We ran DFT-PBEsol on orthorhombic MgRhZn [Imma] and found that its computed VBM–CBM gap is 0.00 eV. We ran DFT-HSE06 on rhombohedral LuAgSSe [R-3m] (+1.5% equibiaxial strain in (11-20)) and found that its computed VBM–CBM gap is 2.22 eV. When rhombohedral Bi3InS6 [R3m] (+4.5% equibiaxial strain in (0001)) is calculated with DD-RSH-CAM+SOC, the computed VBM–CBM gap is 0.63 eV. When orthorhombic PdPtGeSi [Pmc2_1] (same cell size and shape as CoPtGeSi) is calculated with DFT-HSE06, the computed VBM–CBM gap is 0.00 eV. We ran HSE06+D3 on rhombohedral Zr3S2Se4 [R3] (+1% [0001] uniaxial strain) and found that its computed VBM–CBM gap is 1.23 eV. We ran DFT (LDA) on BaSiCl6 [Fm-3m] and found that its computed VBM–CBM gap is 2.91 eV. We ran DFT-HSE06 on A15 V3Ga [Pm-3n] (+3.6% shear strain between [110] and [001]) (remark: doubtful: the cell isn't fully relaxed) and found that its computed VBM–CBM gap is 0.00 eV. Experimentally, unstrained V3Ga (Pm-3n) has a band gap of 0 eV (a metal, no gap). When orthorhombic Nb3MoCN2 [Imm2] is calculated with DFT-HSE06, the computed VBM–CBM gap is 0.00 eV. We ran DFT-PBEsol on Y3IrNi2Al3 [P-62m] (on the lattice of Y3IrPd2Al3) and found that its computed VBM–CBM gap is 0.00 eV. When trigonal HfNbVN3 [P312] is calculated with optB86b-vdW, the computed VBM–CBM gap is 0.00 eV. When monoclinic KSeO2F (potassium fluoroselenite) [P2_1/m] (+1.6% [100] uniaxial strain) is calculated with DFT-r2SCAN, the computed VBM–CBM gap is 3.85 eV. We ran vdW-DF2 on trigonal Al2NP [P3m1] and found that its computed VBM–CBM gap is 0.00 eV. We ran CAM-B3LYP on orthorhombic Cs2Li2ZrSe4 [C222] and found that its computed VBM–CBM gap is 6.30 eV. When Be3MgSeTe3 [R3m] (-2.4% uniaxial strain along [0001]) is calculated with r2SCAN-L, the computed VBM–CBM gap is 1.97 eV. When rhombohedral barium bismuthate [R-3] (+1.5% equibiaxial strain in (11-20)) is calculated with DFT (LDA) (remark: doubtful: the cells may differ in a second way, such as a distortion that only some of them made, so their differences needn't come from the stated change), the computed VBM–CBM gap is 0.00 eV. We ran DFT-HSE06 on Li2CdSnBr6 [R3] (+1.5% biaxial strain in the (10-10) plane, other dimensions held) and found that its computed VBM–CBM gap is 3.24 eV.